WC run on (010)-oriented monoclinic Pb3S2Se surface [P2_1/m], 9.0 Å film (remark: doubtful: the cells may differ in a second way, such as a distortion that only some of them made, so their differences needn't come from the stated change) finished: electron affinity = 3.6 eV
r2SCAN meta-GGA run on (100)-oriented orthorhombic Ag2RbCl3 surface [Immm], 8.5 Å film finished: electron affinity = 3.2 eV
SCAN run on (11-20)-oriented hexagonal PbMgSSe surface [P-6m2], 10.0 Å film finished: electron affinity = 4.0 eV
HISS run on (100)-oriented orthorhombic AuRbSe surface [Cmcm], 6.8 Å film finished: electron affinity = 2.3 eV
sX-LDA run on orthorhombic Sn7MgO8 [Amm2], freestanding sheet, 2 layers (remark: doubtful) finished: electron affinity = 3.0 eV
WC run on (111)-oriented cubic PdNa2H6 surface [Fm-3m], 16.7 Å film finished: electron affinity = 2.6 eV
r2SCAN meta-GGA run on lithium oxide, film with its surfaces parallel to the (311) planes, about 14 Å thick finished: electron affinity = 1.2 eV
DFT-LDA run on (100)-oriented orthorhombic MgRb2HF3 surface [Immm], 6.1 Å film finished: electron affinity = 1.2 eV
DFT (PBEsol) run on (11-20)-oriented hexagonal zinc telluride surface [P6_422], 11.4 Å film finished: electron affinity = 4.3 eV [expt.: ZnTe (F-43m): electron affinity 3.53 eV]
BEEF-vdW run on (100)-oriented orthorhombic CeYbSe3 surface [Cmcm], 8.0 Å film (remark: 4f levels left out) finished: electron affinity = 5.3 eV
HSE06 hybrid DFT run on (010)-oriented orthorhombic Cu2GeS2Se surface [Imm2], 5.6 Å film finished: electron affinity = 4.5 eV
DFT (PBEsol) run on InGa3Al2As6 [C2], (100) surface, 18.2 Å film finished: electron affinity = 4.2 eV
HSE12+SOC run on Tl3Na2Br5, film with its surfaces parallel to the (100) planes, about 13 Å thick (on the ordered crystal's own axes), with Ag for the outermost Tl finished: electron affinity = 3.5 eV
HSE06@PBE run on GaAlN2 [Pca21], (100) surface, 13.6 Å film finished: electron affinity = 3.1 eV
DFT-LDA run on triclinic HgPF6Br [P1], freestanding sheet, 2 layers (remark: doubtful) finished: electron affinity = 10.1 eV
DFT-LDA run on (11-20)-oriented trigonal CdBeSSe surface [P3m1], 17.1 Å film finished: electron affinity = 4.1 eV